Computed values

| crystal | symmetry | system | theory | E_f [eV atom⁻¹] | measured |
|---|---|---|---|---|---|
| SbOF | Cc | - | PBE | -1.74 | - |
| USn3 | Pm-3m | - | r2SCAN | -0.25 | formation enthalpy -96.6 kJ/mol (298 K) |
| Ca2CdS3 | P-3m1 | - | r²SCAN+rVV10 | -1.89 | - |
| MgPuO2(OH)4·2H2O | P1 | - | r²SCAN+rVV10 | -1.64 | - |
| KMn2O4H | P-1 | - | r²SCAN+U+rVV10 | -1.80 | - |
| ErNaS2 | R-3m | - | rev-vdW-DF2 | -1.95 | - |
| Sr3Ga2O7H2 | C2/m | nonmagnetic calculation | r²SCAN+rVV10 | -2.38 | - |
| ZnRe | R-3m | - | r2SCAN | 0.04 | - |
| Pt2Te3 | R-3m | nonmagnetic calculation | optB86b-vdW | -0.35 | - |
| Bi2BaSb | P3121 | - | optB86b-vdW | -0.53 | - |
| NdFeNi3B | Cmmm | - | r2SCAN | -0.27 | - |
| CaAl2O4 | R3m | - | r2SCAN | -3.16 | CaAl2O4 (P21/c): formation enthalpy -2320 kJ/mol (298 K, thermochemical tables) |
| BeCoW2Si2 | Ama2 | - | r2SCAN | -0.35 | - |
| RhNi6O8 | Fm-3m | - | r²SCAN+U | -1.13 | - |
| LiLa2BiI6 | Cm | - | r²SCAN+D4 | -1.51 | - |
| Zr2Te3I | P-3m1 | - | r²SCAN+rVV10 | -1.04 | - |
| PaCs3O4 | Pmmm | - | r2SCAN | -2.50 | - |
| Ir3OsY2B4 | C2 | - | r2SCAN | -0.78 | - |
| ThSrF6 | Cmmm | - | r2SCAN | -4.41 | - |
| PtV2 | Fm-3m | - | PBE | 0.20 | - |
| Tm3O3(BO3) | R-3 | - | PBE | -3.30 | - |
| PaU2Se3S3 | P-62m | - | r2SCAN | -1.78 | - |
| ScSI | Pmmn | - | r²SCAN+D3 | -1.89 | - |
| TiCsO2 | I-42d | - | r²SCAN+U | -2.52 | - |
| Fe3Mn3CaP4 | P-6m2 | - | PBE | -0.63 | - |
| Mn3YBa4O12 | R-3m | - | r²SCAN+U | -2.71 | - |
| Ta2EuLi2O7 | I4/mmm | - | r2SCAN | -3.04 | - |
| AuPdNpGe2 | I-4m2 | - | PBE | -0.32 | - |
| CsRb4AuAs2 | R-3m | - | r²SCAN+rVV10 | -0.54 | - |
| Rb2BeSiS4 | C2 | - | PBE | -1.13 | - |
| SnAlAc2 | Fm-3m | - | r2SCAN | -0.44 | - |
| LaSbB2O6 | P-1 | - | PBE | -2.43 | - |